Q: What does r²SCAN+rVV10 give for PdTl2As in R3m?
A: The mass per unit volume is 9.63 g/cm³, the energy of cohesion is 3.22 eV/atom and the D(EF) is 0.24 per eV per atom.

Q: What does vdW-DF3-opt2 give for MgBe2Te3 in #9?
A: The mean atomic volume is 25.7 A^3/atom.

Q: What does DFT (r2SCAN) give for In3GaP4 in #215?
A: The calculated minimum direct band gap is 1.22 eV.
Experiment gives In0.75Ga0.25P (P63mc) a band gap of 1.6 eV (nanostructure, 10 K, photoluminescence assigned to band-to-band emission).

Task: estimate the r²SCAN+rVV10 result for CsI4 in P21/c.
Answer: net magnetic moment μ 0.00 μ_B/atom

Q: What does DFT (r2SCAN) give for BaHf4N6 in #11?
A: The enthalpy of formation is -1.82 eV/atom.

Task: estimate the DFT (r2SCAN) result for Ba5OS4 in R-3m.
Answer: enthalpy of formation -2.44 eV/atom

Task: estimate the DFT (r2SCAN) result for Co2AsTe2 in P63/mmc.
Answer: enthalpy of formation -0.15 eV/atom

Task: estimate the DFT (r2SCAN) result for AuSn7Ge16O48 in #5 (remark: the magnetic order is undecided).
Answer: largest atomic magnetic moment 0.36 μB, net magnetization 0.01 T and energy of the lowest non-ferromagnetic order relative to the ferromagnetic state 0.0 meV per magnetic atom